Calculated properties

rev-vdW-DF2 predicts that ReCl₆ (P3̄1m, trigonal) (-1% biaxial strain in the (0001) plane) has a magnetic moment of 0.14 μ_B/atom.
AM05 predicts that MgLaLuO4 (Aem2) (at 2 GPa) has a theoretical direct gap Eg,dir of 3.969 eV.
PET-OMat-S (machine-learned potential) predicts that RuAg₆Pd₂ (Immm, orthorhombic) has a bulk modulus B of 116 GPa.
PBEsol+DMFT predicts that ScRhSn (Pnma) has a largest paramagnetic-state d-shell local moment at long times of 0.031 μ_B, a largest instantaneous d-shell magnetic moment of 1.168 μ_B and a quasiparticle mass enhancement factor m*/mb of 1.043.
PET-MAD-S 1.6 (machine-learned potential) gives Cd₂Hg₂SeTe₃ (R3̄m, rhombohedral) an elastic tensor component C11 of 70.73 GPa, an elastic tensor component C12 of 47.33 GPa, an elastic tensor component C13 of 37.27 GPa, an elastic tensor component C33 of 79.90 GPa and an elastic tensor component C44 of 3.27 GPa.
LDA predicts that Ti4IrRh3As4 (P-43m) (on the lattice of Hf4IrRh3As4) has a theoretical direct gap Eg,dir of 0.759 eV.
HSE06 gives USbSe (P4/nmm, tetragonal) a formation enthalpy of -1.42 eV per atom.
vdW-DF-cx predicts that SrWF₆ (Fm3̄m, cubic) (started as Fm-3m) has a total energy with respect to the P312 structure of 53.00 meV/atom.
rSCAN gives RbLiPtF₆ (P3̄1m, trigonal) (remark: doubtful: it includes the strain energy of another functional's geometry) an energy per atom referenced to the P312 atomic arrangement of 576.9 meV/atom.
r2SCAN gives Sr2MgAl3 (Cm) a N(E) within ~0.2 eV of EF of 0.429 states/eV per atom, a VRH shear modulus G of 27.88 GPa, a Hill Young's modulus EH of 67.96 GPa, a polycrystalline Poisson's ratio ν (Hill average) of 0.219, a longitudinal sound speed in the polycrystalline material of 5.178 km/s and an isotropic aggregate VS of 3.107 km/s.
PBEsol predicts that Mg₂SnSiAs₄ (I4̄, tetragonal) (+2% biaxial strain in the (100) plane, other dimensions held) has a hole effective mass mh* harmonically averaged over directions of 0.183 mₑ, a median ħω of optical transitions of 3.331 eV, a strain energy Es of 7.406 meV/atom and a mean in-plane stress σ∥ (positive = tensile) of 2.260 GPa.
PBEsol predicts that AgAl₃ (Pmmn, orthorhombic) has a theoretical band gap of 0.00 eV.
PET-MAD-S 1.6 (machine-learned potential) predicts that Hf₂ZrN (Cmmm, orthorhombic) has a VRH shear modulus G of 70.23 GPa, a Hill Young's modulus EH of 177.3 GPa, a polycrystalline Poisson's ratio ν (Hill average) of 0.262, a longitudinal sound speed in the polycrystalline material of 4.463 km/s, an isotropic aggregate VS of 2.534 km/s and a ΘD (elastic) of 322.8 K.
MS-PBEl gives Mg₂CoAl (P6₃/mmc, hexagonal) a formation enthalpy of -0.01 eV per atom.
r2SCAN gives YCu₄Al₂ (I4/mmm, tetragonal) (-2.4% biaxial strain in the (001) plane) a mean atomic volume of 14.2 Å3/atom.
r2SCAN gives K₂TeBr₄I₂ (C2/m, monoclinic) (-1% biaxial strain in the (010) plane) an effective mass of electrons of 0.58 mₑ.
optB88-vdW predicts that face-centered tetragonal In has a mean atomic volume of 28.3 Å3/atom. Experiment gives it a volume of 26.14 Å³/atom (diffraction).
PBEsol+DMFT gives Fe₅Ir (Amm2, orthorhombic) (+0.75% shear strain between [100] and [001]) a largest paramagnetic-state d-shell local moment at long times of 0.512 μ_B, a largest instantaneous d-shell magnetic moment of 1.943 μ_B and a quasiparticle mass enhancement factor m*/mb of 1.629.
MACE-MPA-0 (machine-learned potential) gives U3RuRh2Sn3 (P-6) (+1.5% biaxial strain in the (0001) plane, other dimensions held) a strain energy Es of 7.843 meV/atom and a mean in-plane stress σ∥ (positive = tensile) of 3.849 GPa.
HSE06 gives Ba2AsTaO6 (Fm-3m) a theoretical band gap of 3.35 eV.
r2SCAN gives PtAg (R3̄m, rhombohedral) (+0.5% biaxial strain in the (0001) plane) a N(E) within ~0.2 eV of EF of 0.639 states/eV per atom, a mean carrier speed at the Fermi energy of 5.651 10⁵ m/s, a strain energy Es of 0.745 meV/atom and a mean in-plane stress σ∥ (positive = tensile) of 1.522 GPa.
HSE06 gives dry ice (CO₂) a theoretical band gap of 8.73 eV.
DD-RSH-CAM gives GeNH₆F (R3m, rhombohedral) a theoretical direct gap Eg,dir of 8.886 eV.
HSE06 gives ZrMoWO₈ (Cm, monoclinic) (at 6 GPa) a theoretical band gap of 4.47 eV.